Simulation summary

At the DD-r2SCANH with spin-orbit coupling level, rhombohedral KInO2 [R-3m] shows a calculated band gap of 5.05 eV.
At the HSE06 level, cubic Cs2LiYI6 [Fm-3m] shows a calculated band gap of 3.98 eV.
At the r2SCAN level, CeIn [Pmmm] shows a calculated band gap of 0.00 eV.
According to HSE06, Ba2ScSbO6 [Fm-3m] has a calculated band gap of 5.35 eV. As measured, it has a band gap of 4.2 eV (powder, diffuse reflectance).
At the r2SCAN level, A15 Nb3Al [Pm-3n] shows a calculated band gap of 0.00 eV. Experiment gives it a band gap of 0 eV (a metal, no gap).
According to r2SCAN, tetragonal ThPt2Si2 [P4/nmm] has a calculated band gap of 0.00 eV.
At the HSE06 level, rhombohedral Ca2SbCl [R-3m] shows a calculated band gap of 1.43 eV.
At the r2SCAN level, wurtz-stannite Cu2MgSiS4 shows a calculated band gap of 2.22 eV. As measured, it has a band gap of 3.2 eV (orthorhombic).